DFT results

With WC, we obtain for Bi2O2Se (I4/mmm) (+1.5% biaxial strain in the (110) plane) a volume of 18.6 Å³/atom. In experiments on unstrained Bi2O2Se (I4/mmm), the volume is 18.49 Å³/atom (diffraction).
With r2SCAN meta-GGA, we obtain for tetragonal La2RuAgC (P4/mmm, No. 123) a volume of 22.4 Å³/atom.
With r2SCAN meta-GGA, we obtain for rhombohedral Mo2Ru4RhAl (R-3m, No. 166) a volume of 14.2 Å³/atom.
Calculations on hexagonal FeGe with PET-OMat-S (machine-learned potential) yield a volume of 14.4 Å³/atom. Experiment gives FeGe (P213) a volume of 12.89 Å³/atom (diffraction).
Calculations on rhombohedral Sr2SBr2 (R-3m, No. 166) with rVV10 yield a volume of 32.6 Å³/atom.
With r2SCAN meta-GGA, we obtain for hexagonal CrN2 (P6_3/mmc, No. 194) a volume of 7.8 Å³/atom.
Calculations on Zr4CN (Cmmm) (-1% biaxial strain in the (010) plane) with HSEsol yield a volume of 15.9 Å³/atom.
Calculations on hexagonal WRu3Co2 (P-6m2, No. 187) with AM05 yield a volume of 12.7 Å³/atom.
With r2SCAN meta-GGA, we obtain for Mo3PtSe8 (R-3) a volume of 20.0 Å³/atom.
Calculations on orthorhombic NiAsS (Pmn2_1, No. 31) with r²SCAN+rVV10 yield a volume of 15.5 Å³/atom. Measurements on NiAsS (P213) find a volume of 15.34 Å³/atom (diffraction).
Calculations on tetragonal Ti4RhAg (P4/mmm, No. 123) with WC yield a volume of 15.9 Å³/atom.
With DFT-LDA, we obtain for NbIrCo2 (P4/mmm) (+0.8% biaxial strain in the (110) plane) a volume of 12.7 Å³/atom.
Calculations on tetragonal Rb4OSe (P4/mmm, No. 123) with r²SCAN+D4 yield a volume of 33.7 Å³/atom.
Calculations on orthorhombic YMn2Sn2 (Fmmm, No. 69) with DFT (PBEsol) yield a volume of 19.8 Å³/atom.
Calculations on rhombohedral NaBrCl2 (R-3m, No. 166) with DFT-LDA yield a volume of 23.8 Å³/atom.
Calculations on monoclinic Y3Zn2CdIn6 (C2/m, No. 12) (-1% uniaxial strain along [010]) with PET-OMAD-S (machine-learned potential) yield a volume of 22.2 Å³/atom.
With MACE-MPA-0 (machine-learned potential), we obtain for high-temperature BaGeO3 a volume of 17.8 Å³/atom.
With r2SCAN meta-GGA, we obtain for rhombohedral NaAg2ScCl6 (R-3, No. 148) a volume of 23.9 Å³/atom.
Calculations on rhombohedral NaBiSSe (R3m, No. 160) with r²SCAN+D3(BJ) yield a volume of 24.8 Å³/atom.
With HSE06 hybrid DFT, we obtain for cubic NbRu3B (Pm-3m, No. 221) a volume of 13.0 Å³/atom.
With Stillinger-Weber (force field), we obtain for orthorhombic HgZnS2 (Pna2_1, No. 33) a volume of 22.3 Å³/atom.
With DFT (PBEsol), we obtain for tetragonal TaPd2Ni (P4/mmm, No. 123) (-1.2% biaxial strain in the (001) plane) a volume of 13.9 Å³/atom.
Calculations on tetragonal CaCdF4 (I4_1/amd, No. 141) with SevenNet-0 (machine-learned potential) yield a volume of 13.9 Å³/atom.
Calculations on K3Ag3As2 (R-3m) with MACE-MPA-0 (machine-learned potential) yield a volume of 28.6 Å³/atom. When K3Ag3As2 (R-3m) is measured, the volume is 27.64 Å³/atom (diffraction).
Calculations on monoclinic InAl3Sb2As2 (Cm, No. 8) with r2SCAN meta-GGA yield a volume of 27.4 Å³/atom.
With PET-OMAD-S (machine-learned potential), we obtain for tetragonal Zr5Nb3 (P4/mmm, No. 123) a volume of 20.2 Å³/atom.
With r2SCAN meta-GGA, we obtain for orthorhombic V3W (Cmcm, No. 63) a volume of 13.9 Å³/atom.
Calculations on monoclinic PoCl (C2/m, No. 12) (+0.75% biaxial strain in the (001) plane) with DFT-LDA (remark: doubtful: it relaxed to a cell whose proportions differ from the given one's by over 8%) yield a volume of 28.1 Å³/atom.
With HSE06 hybrid DFT, we obtain for orthorhombic PtTiCu2 (Cmmm, No. 65) a volume of 13.8 Å³/atom.
With r2SCAN meta-GGA, we obtain for rhombohedral Ni2Co3 (R-3m, No. 166) a volume of 10.6 Å³/atom.
Calculations on CaLaPtCu (P3m1) with HSE03+SOC yield a volume of 25.7 Å³/atom.
Calculations on cubic CaPdF6 (Fm-3m, No. 225) with r2SCAN meta-GGA yield a volume of 17.8 Å³/atom. Measurements on CaPdF6 (R-3) find a volume of 14.18 Å³/atom (diffraction).